Computed values

ErP [Fm-3m], (100) surface | RPBE | DFT-RPBE NH3 dissociation barrier starting from the gas-phase molecule: 0.76 eV | RPBE activation energy for NH3* dissociation: 1.32 eV | RPBE transition-state energy for NH3 dissociation: 0.76 eV | RPBE molecular adsorption energy of NH3: -0.56 eV | dissociative chemisorption energy of NH3 with fragments on neighbouring sites at the RPBE level: 0.75 eV
(001) Pt2Ba2Li surface [Immm] | DFT (PBE) | WF: 2.11 eV
rock-salt yttrium arsenide | DFT (PBE) | cell volume per atom: 24.7 Å^3/atom [measured: volume = 24.21 Å³/atom (diffraction)]
HF assisted by trifluoroacetic acid at T = 120 °C and P = 3000 Pa | B3LYP-D3(BJ) (remark: the pressure is the additive's, beside 1,000 Pa of HF) | helper-assisted transition-state energy on nitride: -0.45 eV | ETS (additive-assisted, on oxide): 0.26 eV
TaSbO5 [Cc] | DFT (r2SCAN) | formation energy from the elements: -2.27 eV per atom
LaGeSi [I41md], (112) surface | RPBE | Ead of N using RPBE: -0.76 eV
WMoC2 [P-6m2], (10-10) surface | BEEF-vdW, on RPBE's structures | ΔE_ads of N* (DFT, BEEF-vdW): -1.27 eV
InPbF7 [P21/c] | r2SCAN+rVV10 | magnetic moment per atom: 0.00 μB/atom